First-principles data

Formula  Space group  System  Functional  Remark  Result  expt.
TlBiS2  R-3m  on the r2SCAN+rVV10 structure  evGW0  -  computed E_g (direct) 0.97 eV  band gap 0.4 eV
RbY(TeO3)2  #62  -  B3LYP  -  heat of formation -2.0 eV per atom  -
Pr2Te4O11  #15  -  PBE  4f levels left out  computed E_g (direct) 3.49 eV  -
CoNb2O6  Pbcn  -  r²SCAN+rVV10  -  binding energy per atom relative to free atoms 6.55 eV per atom  -
GdAs  Fm-3m  -  vdW-DF3-opt2  -  site-resolved spin magnetic moment of Gd 6.93 Bohr magnetons  -
zinc-blende boron phosphide  #216  -  RPBE  of the electrons alone, at long wavelengths  optical index n 3.02; double refraction 0.000  refractive index 3.34 (at 458 nm, 298 K, Brewster angle)
CdCl2-type cobalt(II) chloride  -  -  B3LYP  it relaxed far from the starting structure; in its own antiferromagnetic order  magnetic moment 0.0 μ_B/atom  -
sphalerite zinc telluride  -  -  revPBE  -  V/N 30 Å3/atom  volume 28.08 Å³/atom (diffraction)
PtS (platinum monosulfide)  #131  r2SCAN-optimized structure  DD-RSH-CAM with spin-orbit coupling  -  computed VBM–CBM gap 1.5 eV  optical gap 0.8 eV (tetragonal, B17, polycrystal)
rock-salt EuS  Fm-3m  -  r2SCAN  -  V/N 25 Å3/atom  volume 26.58 Å³/atom (diffraction)
Ni3S2  R32  -  PBE+D3  D3 may have made this false  magnetic moment 0.0 μ_B/atom  -
spinel zinc gallate  -  -  LDA  -  NAC-corrected ω_max at Γ 706 cm-1  -
1T-vanadium diselenide  -  -  optB86b-vdW  -  polycrystalline shear modulus G 28.2 GPa; polycrystalline elastic modulus E 68.8 GPa; polycrystalline Poisson's ratio ν 0.220; elastic stiffness coefficient c11 129 GPa; elastic stiffness coefficient c12 21.6 GPa; elastic stiffness coefficient c13 19.4 GPa  -
Sr2Co2O5  #46  -  r2SCAN  -  compression modulus 106 GPa  -
Rh2VSn  I4/mmm  -  BLYP  -  lattice parameter a 4.160 Å; cell length c 7.488 Å  a = 4.062, c = 7.291 Å (diffraction)
tetragonal Mo5Si3  I4/mcm  -  HSE06  -  magnetic moment 0.0 μ_B/atom  -
W (tungsten)  #229  -  revPBE  -  V/N 16 Å3/atom  volume 15.85 Å³/atom (diffraction)
sillenite-type Bi12TiO20  -  -  optB86b-vdW  -  heat of formation -1.5 eV per atom  -
Ca(OH)2  P-3m1  -  PBEsol  -  lattice parameter a 3.559 Å  a = 3.593, c = 4.909 Å (portlandite (CdI2 type), 299 K, X-ray diffraction)
CuSO4 (copper(II) sulfate)  #62  -  PBEsol  -  site-resolved spin magnetic moment of Cu 0.55 Bohr magnetons  ordered moment 0.8 μB (CuSO4 type, for Cu, neutron diffraction)
LiAlSi2O6  #15  -  r²SCAN+rVV10  -  elastic stiffness coefficient c33 292 GPa; elastic stiffness coefficient c44 104 GPa; elastic stiffness coefficient c66 86.9 GPa  -
millerite (NiS)  R3m  -  HSEsol  -  lattice parameter a 9.685 Å; cell length c 3.122 Å  a = 9.616, c = 3.152 Å (millerite, 298 K, X-ray diffraction)
Na2MnGe2Se6  I4/mcm  -  HSE06+D3  D3 may have made this false  site-resolved spin magnetic moment of Mn 4.38 Bohr magnetons  -
Tl2CeP2S7  #14  -  PBEsol  -  heat of formation -0.7 eV per atom  -